Computed values

Crystal & Space group & experiment & Functional & Average volume per atom [Å³ per atom] \\
\hline
BaSr$_2$BiIBr$_2$ & P4/mmm, #123 & - & HSE06 & 43 \\
hexagonal erbium cobalt boride (ErCo3B2) & P6/mmm, hexagonal & volume = 10.94 Å³/atom (diffraction) & r²SCAN & 11 \\
Ca$_2$Mo$_3$As$_3$ & P$\bar{6}$m2, #187 & - & r²SCAN & 21 \\
Cs$_4$NiAs$_2$ & R$\bar{3}$m, #166 & - & r²SCAN & 44 \\
MoInB & Cmmm, #65 & - & r²SCAN & 15 \\
SrPb$_5$Cu$_2$S$_7$ & P1, #1 & - & r²SCAN & 25 \\
KNaSnS3 & Pnma & - & r²SCAN & 28 \\
La$_7$Ni$_{16}$ & I$\bar{4}$2m, #121 & volume = 17.06 Å³/atom (diffraction) & r²SCAN & 17 \\
CsZr$_2$W$_7$Si$_{18}$N$_{36}$ & P$\bar{6}$m2, #187 & - & r²SCAN & 14 \\
CaAu$_3$Ga$_4$ & P4/mmm, #123 & - & r2SCAN+rVV10 & 20 \\
WIr$_2$ & Cmcm, #63 & - & r²SCAN & 15 \\
Co$_7$Al & Fm$\bar{3}$m, #225 & - & r²SCAN & 11 \\